Nb24O25 (P4/mmm, #123), neutral oxygen vacancy, O-rich growth conditions | r2SCAN | defect formation enthalpy ΔHf 0.82 eV
Mn3FeCo4Bi2 (I4/mmm, #139) | r2SCAN | net spin moment 1.99 μ_B/atom
BaBi3 (Pm-3m, #221) | r2SCAN | mass density 9.31 g/cm^3 | energy above the convex hull of competing phases 74 meV atom⁻¹ | E_coh 2.74 eV atom⁻¹ | N(EF) 0.52 per eV per atom
Y8C3OSe4 (R-3m) | r2SCAN | net spin moment 0.00 μ_B/atom
brucite (Mg(OH)2) | r2SCAN | elastic shear modulus 42 GPa | elastic modulus 99 GPa [lab value: shear modulus = 33.4 GPa (Brillouin elastic constants)]
Cs2Cd3S4 (Ibam), (112) surface | r2SCAN | E_surf 0.39 J/m²
Zn4O(BO3)2 (F4132) | r2SCAN | bulk elastic modulus 134 GPa
Zn2SnSiP4 (I-4), (114) surface | r2SCAN | E_surf 0.99 J/m²
La3CuSiSe7 (P63, #173) | r2SCAN+rVV10 | volume per atom 25.3 Å3/atom
PdIn14Ge6S28 (P-1, #2) | r2SCANh | net spin moment 0.00 μ_B/atom
VFe4Co3 (R-3m, #166) | r2SCAN | E_form -0.13 eV atom⁻¹
Ag2GeTeO6 (R3) | r2SCAN+rVV10 | E_form -1.08 eV atom⁻¹
Lu2HfS5 (Cmcm, #63) | r2SCAN | mass density 5.59 g/cm^3 | energy above the convex hull of competing phases 75 meV atom⁻¹ | E_coh 5.78 eV atom⁻¹
Li3Ti7Ir7Cu3Ga3Sb4 (R3, #146) | r2SCAN | volume per atom 15.3 Å3/atom
KTi4O6 (P21/m, #11) | r2SCAN | net spin moment 0.00 μ_B/atom
(001)-oriented Li2BaBi4O12 surface (C2/m, #12) | HSE06, as a correction to r2SCAN+rVV10 | HSE06 ionization potential 8.19 eV | E_vac − E_CBM (HSE06, most stable face) 5.52 eV
RbPt2IrSe6 (P63/mcm, #193) | r2SCAN+rVV10 | bulk elastic modulus 31 GPa
TbPdIn (P-62m, #189) | r2SCAN | volume per atom 21.8 Å3/atom
Nb12Al3C8 (P63/mcm, #193) | r2SCAN | mass density 6.94 g/cm^3 | energy above the convex hull of competing phases -18 meV atom⁻¹ | E_coh 7.14 eV atom⁻¹ | N(EF) 0.26 per eV per atom
CuAl21S32 (P-4m2, #115) | r2SCAN+rVV10 | net spin moment 0.00 μ_B/atom
BaLa3Al4O12 (Im-3m, #229) | r2SCAN | bulk elastic modulus 197 GPa
TlPrTe2 (R-3m, #166) | HSE06 (remark: 4f levels left out) | computed minimum direct band gap 1.83 eV | computed Eg^SOC 0.87 eV
PdCr2O6 (P42/mnm, #136) | r2SCAN | E_form -1.60 eV atom⁻¹
anticotunnite Mg2Si | r2SCAN | E_form -0.12 eV atom⁻¹ [lab value: Mg2Si (cubic, Fm-3m): formation enthalpy = -63.59 kJ/mol]
Be3B2N4 (P63mc, #186) | r2SCAN | elastic shear modulus 243 GPa | elastic modulus 564 GPa
ScTaGe (Pnma) | r2SCAN | E_form -0.57 eV atom⁻¹
(100)-oriented Ti3TaN4 surface (Pm-3m, #221) | r2SCAN | H2O adsorption energy ΔE_ads in the molecular state from r2SCAN -0.70 eV
Mg3Co2 (P4132) | r2SCAN | mass density 4.07 g/cm^3 | E_coh 2.82 eV atom⁻¹ | N(EF) 0.477 per eV per atom
Re2Pt2N (P63/mmc, #194) | r2SCAN | E_form 0.06 eV atom⁻¹
PdSe (P63/mmc), (10-10) surface | r2SCAN | electron work function 5.42 eV
(103)-oriented Sc2WAl3 surface (P4/mmm, #123) | r2SCAN | E_surf 1.55 J/m²
arsenopyrite-type FeSbS | HSE06 | computed Eg 1.35 eV